{"formula": "TiHf2TaO8", "sg": "P2, #3", "xc": "PBEsol", "volumetric mass density [g/cm^3]": 7.559, "mean nearest-neighbour (NN) spacing [angstrom]": 1.997, "lattice parameter a [angstrom]": 5.573, "b-axis lattice constant [angstrom]": 5.568, "unit cell dimension c [angstrom]": 5.764, "interaxial angle β in the conventional cell [°]": 118.8}
{"formula": "Sr3CaPtO6", "sg": "R-3c, #167", "xc": "PBE", "B_0 [GPa]": 101}
{"formula": "MoSeTe", "sg": "Pm", "case": "+0.8% biaxial strain in the (001) plane", "xc": "vdW-DF-C09", "V/N [Å³ per atom]": 23.2}
{"formula": "1T-TiSe2", "sg": "P-3m1", "case": "at 4 GPa", "xc": "PBE+D3(BJ)", "dilatation ΔV/V [%]": -6.862}
{"formula": "BaCdAsF", "sg": "P4/nmm, #129", "case": "ε_[001] = +1%, uniaxial", "xc": "r2SCAN", "hole conductivity effective mass (directional harmonic mean) [m0]": 0.423, "strain-induced change in total energy [meV atom⁻¹]": 0.272, "uniaxial stress (tension positive) [GPa]": 0.424}
{"formula": "Sc2Zn2CP2", "sg": "P-6m2, #187", "xc": "PET-OMAD-S (machine-learned potential)", "B_0 [GPa]": 98}
{"formula": "Pd2NCl", "sg": "P-4m2, #115", "xc": "PET-OMat-S (machine-learned potential)", "B_0 [GPa]": 95}
{"formula": "Mo3TiS5Se3", "sg": "P3m1, #156", "case": "using the Hf3TiS5Se3 cell parameters", "xc": "HSEsol", "computed band gap E_g [eV]": 0.00}
{"formula": "WP", "sg": "P6_3/mmc, #194", "case": "pressure 2.5 GPa, wurtzite (B4) input structure", "xc": "r2SCAN", "computed band gap E_g [eV]": 0.00, "observed": "WP (Pnma) at ambient pressure: band gap 0 eV (a metal, no gap)"}
{"formula": "stannite Cu2MnSnS4", "sg": "I-42m, #121", "case": "ε_[100] = -1.5%, uniaxial", "xc": "PBE", "V/N [Å³ per atom]": 20.7}
{"formula": "In5AlP2As4", "sg": "Pm, #6", "case": "(001) plane strained biaxially by -2.4%", "xc": "PBE0", "computed band gap E_g [eV]": 1.56}
{"formula": "ordered W0.4Mo0.6", "sg": "C2/m, #12", "case": "ε_[100] = +1.5%, uniaxial", "xc": "PBEsol", "electronic DOS in a window of about ±0.2 eV centered on the Fermi energy [states/eV per atom]": 0.549, "strain-induced change in total energy [meV atom⁻¹]": 4.189, "uniaxial stress (tension positive) [GPa]": 5.802}
{"formula": "orthorhombic CaHfO3", "sg": "Pnma, #62", "xc": "PBE", "hole conductivity effective mass (directional harmonic mean) [m0]": 0.879}
{"formula": "Ba2ZrTiO6", "sg": "Pmm2", "case": "+0.75% shear strain between [001] and [100]", "xc": "PBE", "remark": "doubtful: the cells may differ in a second way, such as a distortion that only some of them made, so their differences needn't come from the stated change", "hole conductivity effective mass (directional harmonic mean) [m0]": 1.299, "strain-induced change in total energy [meV atom⁻¹]": -5.281, "shear component of the stress tensor [GPa]": 0.059}
{"formula": "SnSe2", "case": "2D sheet, under an in-plane biaxial strain of +2.4%", "xc": "HSE06@PBE", "E_vac − E_VBM [eV]": 6.70}
{"formula": "GaP", "sg": "R-3m, #166", "xc": "HSE06@PBE", "computed band gap E_g [eV]": 1.47, "observed": "GaP (phase not stated): band gap 2.26 eV (indirect, p-type)"}